How well do first-principles methods describe Ho2Zn17 (R-3m)?

Volume
- calculated, r²SCAN: 15.32 Å³/atom
- lab: 16.00 Å³/atom (diffraction)